Simulation summary

At the PBEsol level, NaSn3Te4 (space group Cmmm) shows a minimum eigenvalue of the electron-phonon resistivity tensor ρ_e-ph at 300 K of 67.07 μΩ·cm, a ratio of the resistivity along the least conductive direction to that along the most conductive of 1.94, a ρ_ph(77 K) from Ziman's resistivity formula of 20.85 μΩ·cm, a temperature coefficient of resistivity (TCR) due to electron-phonon scattering at 300 K of 0.340 % per K, a Drude relaxation time at 300 K of 6.4 fs and a ħω_p (PBEsol) of 2.87 eV.

At the HSE06 level, hexagonal WSi2 (space group P6222) shows a formation energy of -0.30 eV/atom. As measured, WSi2 (I4/mmm) has a formation enthalpy of -91.8 kJ/mol.

At the r2SCAN level, Pb2UO2(PO4)2 (space group P-1) shows a volume per atom of 15.5 Å³/atom. In experiments on Pb2UO2(PO4)2 (P-1), the volume is 15.32 Å³/atom (diffraction).

According to PBEsol, Ta2Te (space group P4/nmm) has a logarithmic average phonon frequency ω_log of 11.3 meV, a clean-limit London penetration depth of 108 nm, a clean-limit coherence length of 26 nm, a relative spread of the superconducting gap Δ_k across the Fermi surface of 49 % and a λ × mean-squared phonon energy of 162 meV².

At the r2SCAN+rVV10 level, SrBiSb (space group P21/m) shows a density ρ of 7.09 g/cm3, a formation energy with respect to competing phases of 4 meV/atom, a crystal binding energy relative to isolated atoms of 3.21 eV/atom and a N(E_F) of 0.16 per eV per atom.

According to r2SCAN, Pr2C2H (space group P21/m) has a formation energy of -0.42 eV/atom.

According to r2SCAN, Ca2YNbO6 (space group P21/c) has an a-axis lattice thermal conductivity at 300 K (r2SCAN, phonon BTE) of 2.58 W m-1 K-1, a lattice contribution to the thermal conductivity along b at 300 K (Boltzmann transport, r2SCAN meta-GGA) of 2.72 W m-1 K-1, a lattice thermal conductivity along the c axis at 300 K (BTE, r2SCAN) of 2.69 W m-1 K-1, a phonon mean free path at 50% cumulative lattice thermal conductivity at 300 K (BTE, r2SCAN) of 14.2 nm, an average LTC at 300 K excluding isotope scattering, from r2SCAN Boltzmann transport calculations of 2.74 W m-1 K-1 and a four-phonon contribution to the total scattering rate of heat-carrying phonons at 300 K (BTE, r2SCAN) of 20.1 %.

At the HSE06 level, β-MgMoO4 (space group C2/m) shows a computed minimum direct band gap of 5.21 eV. Measurements on it find an optical gap of 4.97 eV (the energy at which the edge's Urbach tails converge, from 100 to 500 K, by optical absorption, on a single crystal).

According to r2SCAN, the (111) surface of Zr2NbSi2 (space group P4/mbm) has a surface energy σ of 2.28 J/m^2.

According to r2SCAN, BaMn2O3 (space group Immm) has a volume per atom of 14.0 Å³/atom. In experiments on it, the volume is 14.23 Å³/atom (diffraction).

According to Boltzmann equation in r2SCAN, Li2SrGeO4 (space group I-42m) has an off-diagonal share of the lattice thermal conductivity at 300 K from r2SCAN Boltzmann transport of 5.28 %, a lattice thermal conductivity anisotropy ratio κ_max/κ_min at 300 K (BTE, r2SCAN) of 1.17, a r2SCAN phonon thermal conductivity κ_ph in the direction of poorest heat conduction at 300 K of 4.93 W m-1 K-1, a mean relative phonon linewidth at 300 K (BTE, r2SCAN) of 2.20 % and a direction-averaged lattice contribution to the thermal conductivity at 300 K from Boltzmann transport theory at the r2SCAN level of 5.49 W m-1 K-1.

According to r2SCAN, NaTa2Se4 (space group Imm2) has a formation energy of -1.07 eV/atom.

At the HSE06 level, Na2ZnGeO4 (space group Pc) shows a computed minimum direct band gap of 4.62 eV and a computed E_g^SOC of 4.56 eV.

At the PBEsol, with HSE06's band energies level, Ag2Ga2SeS3 (space group C2) shows a momentum scattering time of holes of 25 fs, a mobility of holes along the most favourable axis, computed using full matrix elements of 90 cm² V⁻¹ s⁻¹, a p-type Seebeck coefficient magnitude predicted by that model for 10¹⁸ carriers/cm³ of 450 μV K⁻¹, a hole DOS effective mass from the HSE06 band structure of 0.95 m₀, an electron weighted mobility μ_w (mobility × DOS mass^(3/2)) of 44 cm² V⁻¹ s⁻¹ and a p-type weighted mobility μ_p(m_d*/m_0)^(3/2) of 51 cm² V⁻¹ s⁻¹.

At the Boltzmann equation in PET-MAD, on a structure that the potential relaxed and DFT didn't level, AgZnGaTe3 (space group Cm) (temperature: 300) shows a relative coherence contribution to the lattice thermal conductivity at 300 K (BTE, machine-learned potential) of 1.69 %, a four-phonon scattering rate normalized to the total rate for heat-carrying phonons at 300 K (BTE with MLP force constants) of 18.8 %, a cutoff MFP giving half of the total lattice thermal conductivity at 300 K by the BTE with a machine-learned force field of 112.7 nm, an a-axis lattice thermal conductivity at 300 K (BTE, machine-learned potential) of 3.81 W m-1 K-1, a MLIP-based phonon thermal conductivity in the b direction at 300 K from Boltzmann transport theory of 3.84 W m-1 K-1 and a c-axis phonon thermal conductivity κ_ph at T = 300 K (Boltzmann transport equation, MLFF) of 3.55 W m-1 K-1.

At the r2SCAN level, Er2GaTe (space group Cmcm) shows a compression modulus of 70 GPa.